DFT results

1. monoclinic Al3N8Sc5 (Pm, #6), biaxially strained by -1.6% in the (001) plane: GGA-PBE longest Al bond length in the first coordination shell 2.189 Å, out-of-plane strain ε⊥ for the (001) orientation 0.591 %
2. Ba2PCl (R-3m): r²SCAN calculated energy gap 1.43 eV
3. monoclinic AlN8Sc7 (C2/m, #12), +0.5% uniaxial strain parallel to [010]: MACE-MPA-0 (machine-learned potential) average volume per atom 11.2 Å^3/atom
4. NbTe2, 2D sheet: revPBE N(E) within ~0.2 eV of EF 0.753 states/eV per atom
5. HgIn2Se4 (I-4), +1.5% biaxial strain in the (001) plane, other dimensions held: GGA-PBE average electron effective mass 0.10 m0
6. monoclinic AlN3ScY (C2/m, #12): GGA-PBE calculated lowest direct bandgap 0.448 eV
7. tetragonal GaGeS4Sb (I-4m2, #119): GGA-PBE heat of formation -0.19 eV atom⁻¹
8. Na2Ga (I4/mcm): DFT-LDA N(E) within ~0.2 eV of EF 0.380 states/eV per atom
9. AuInNCl (R3m): optB88-vdW average volume per atom 18.3 Å^3/atom
10. monoclinic InPtRuSb (Cm, #8): SevenNet-l3i5 (machine-learned potential) Hill-averaged shear modulus GH 25.25 GPa, Hill-averaged Young's modulus 71.09 GPa, νH 0.408, longitudinal sound velocity vl (polycrystalline) 3.792 km s⁻¹, polycrystalline transverse sound velocity 1.498 km s⁻¹, Debye temperature ΘD from the average sound velocity 187.3 K
11. SnTe4Zr, 2D sheet, +1.6% in-plane biaxial strain: GGA-PBE ⟨dNN⟩ 2.939 Å, separation of the outermost nuclei along the surface normal 3.528 Å, shortest Te nearest-neighbour distance 2.928 Å, longest Te bond length in the first coordination shell 3.084 Å
12. rhombohedral AsGa4NSb2 (R3m, #160): r²SCAN (remark: doubtful: it includes the strain energy of another functional's geometry) heat of formation -0.01 eV atom⁻¹
13. layered hexagonal NSc: CHGNet 0.3.0 (machine-learned potential) average volume per atom 13.5 Å^3/atom; vs lab value: NSc (Fm-3m): volume = 10.94 Å³/atom (diffraction)
14. tetragonal RuTa (P4/mmm, #123), initialized in the P4/mmm phase: rev-vdW-DF2 N(E) within ~0.2 eV of EF 0.991 states/eV per atom, mean magnitude of the group velocity on the Fermi surface 4.906 10⁵ m/s
15. tetragonal FeMnNi6 (P4/mmm, #123), +2% uniaxial strain parallel to [001]: GGA-PBE magnetic moment per atom 1.20 μB/atom
16. BiSbTe3, 2D sheet: r²SCAN calculated lowest direct bandgap 1.220 eV